PBEsol run on Ir6Y2B (Fm-3m), (001) plane strained biaxially by +2%, remaining dimensions unchanged finished: computed VBM–CBM gap = 0.00 eV
PET-MAD-S 1.6 (machine-learned potential) run on LiCa2AgCl6 (R3) finished: cell volume per atom = 24.6 Å3/atom
HSE06 run on CoMoNbTi (Imm2) (remark: doubtful: the cells may be in different spin or electronic states, so their differences needn't come from the stated change) finished: density of states within about 0.2 eV of the Fermi energy = 0.702 states/eV per atom
PBEsol run on Ba3C (Cmme) finished: formation enthalpy = 0.50 eV atom⁻¹
r2SCAN run on Cu2VZrGe4 (P4mm) finished: B0 = 133 GPa
M06-SX run on AlAg4Ca5 (P4/mmm) finished: computed VBM–CBM gap = 0.00 eV
HSE06 run on Pd2Co20FeMn (Amm2) finished: computed VBM–CBM gap = 0.00 eV
r2SCAN run on Na3NiO2 (P42/mnm), spins alternating (001) planes finished: net magnetic moment μ = 0.00 μ_B/atom
PET-OMat-S (machine-learned potential) run on FeCo5 (Cmmm) finished: formation enthalpy = 0.01 eV atom⁻¹
r2SCAN run on D019 Ir3W, -0.8% (11-20) biaxial strain finished: lattice constant c = 4.369 Å, ρ = 21.96 g/cm^3, average nearest-neighbor distance ⟨dNN⟩ = 2.699 Å, shortest W–neighbor distance in the first coordination shell = 2.700 Å, largest W–ligand distance in the first coordination shell = 2.775 Å, (11-20) out-of-plane strain = 0.564 %; vs experiment: unstrained Ir3W (P63/mmc): a = 5.496, c = 4.39 Å (diffraction)
PBEsol run on Co7Cu5 (P3m1) finished: density of states within about 0.4 eV of the Fermi energy = 0.871 states/eV per atom, spin polarisation in the vicinity of the Fermi level = -55.04 %, largest local magnetic moment (spin contribution) = 1.660 Bohr magnetons
PET-OMat-S (machine-learned potential) run on Mg4Pd3Zn (R-3m) finished: formation enthalpy = -0.58 eV atom⁻¹